C12H2AgBr2N4 (P-1): calculated and measured properties

Volume: calculated: r2SCAN+rVV10 13.27 Å³/atom | expt.: 13.69 Å³/atom (110 K, diffraction)